tetragonal Sn2CuAg in P4mm / rev-vdW-DF2 / formation energy from the elements 0.1 eV/atom
KNaPdF4 in Fmm2 / GGA-PBEsol (remark: doubtful: it includes the strain energy of another functional's geometry) / formation energy from the elements -2.0 eV/atom
hexagonal Pb3Y2Cd3 in P-6m2 / DFT-LDA (remark: doubtful: it includes the strain energy of another functional's geometry) / formation energy from the elements -0.1 eV/atom
cubic SnLi2Cu in Fm-3m / DFT-LDA / formation energy from the elements -0.2 eV/atom
cubic InPd in Pm-3m / r²SCAN (remark: doubtful: it includes the strain energy of another functional's geometry) / formation energy from the elements -0.6 eV/atom; vs experiment: formation enthalpy = -122.8 kJ/mol (powder, 320 K, liquid-tin solution calorimetry)
tetragonal HfZrGeTiO8 in I-4 / GGA-PBE / formation energy from the elements -2.9 eV/atom
half-Heusler SnAuLu / PBEsol+SOC / formation energy from the elements -0.9 eV/atom
hexagonal PtSSe in P63mc / PET-OMat-S (machine-learned potential) (remark: doubtful: it includes the strain energy of another functional's geometry) / formation energy from the elements 0.1 eV/atom
rhombohedral ordered AlP0.25As0.75 in R3m / AM05 (remark: doubtful: it includes the strain energy of another functional's geometry) / formation energy from the elements -0.4 eV/atom
tetragonal Cu3Fe3Sb2 in P-4m2 / GGA-PBEsol / formation energy from the elements 0.2 eV/atom
Ni2ZrO4 in C2/c / PBE+U / formation energy from the elements -2.3 eV/atom
orthorhombic AgMgPO4 in Cmcm / GGA-PBEsol / formation energy from the elements -2.1 eV/atom